Mg2Zn4S3Se3 [P3m1] | PET-MAD-S 1.6 (machine-learned potential) (remark: without LO-TO splitting) | highest-frequency Γ mode without LO–TO splitting 389 1/cm
ordered Sn0.125Si0.875 [Amm2, No. 38], ε_biax = +2% in the (001) plane, all other strains zero | GFN1-xTB (tight binding) (remark: without LO-TO splitting) | highest-frequency Γ mode without LO–TO splitting 429 1/cm
Sc3GaO6 [R-3, No. 148], at 6 GPa | GGA-PBE (remark: without LO-TO splitting) | highest-frequency Γ mode without LO–TO splitting 663 1/cm
ordered W0.75Mo0.25S3 [P4/mmm, No. 123] | PET-MAD-S 1.6 (machine-learned potential) (remark: without LO-TO splitting) | highest-frequency Γ mode without LO–TO splitting 472 1/cm
stannic selenide (SnSe2), 2D slab, in-plane strain: +2%, biaxial | SevenNet-0 (machine-learned potential) (remark: without LO-TO splitting) | highest-frequency Γ mode without LO–TO splitting 182 1/cm
α-GeTe [R3m] | MACE-MPA-0 (machine-learned potential) (remark: without LO-TO splitting) | highest-frequency Γ mode without LO–TO splitting 140 1/cm; vs expt.: highest zone-centre phonon 123 cm⁻¹ (rhombohedral, A1 mode, Raman)
FeSi-type ruthenium monosilicide | PET-OMat-S (machine-learned potential) (remark: without LO-TO splitting) | highest-frequency Γ mode without LO–TO splitting 430 1/cm
rutile tin(IV) oxide, under uniaxial strain of -3% in the [001] direction | rigid-ion Morse (force field) (remark: without LO-TO splitting) | highest-frequency Γ mode without LO–TO splitting 865 1/cm; vs expt.: unstrained SnO2 (rutile, P42/mnm): highest zone-centre phonon 779.5 cm⁻¹ (powder, 80 K, Raman spectroscopy)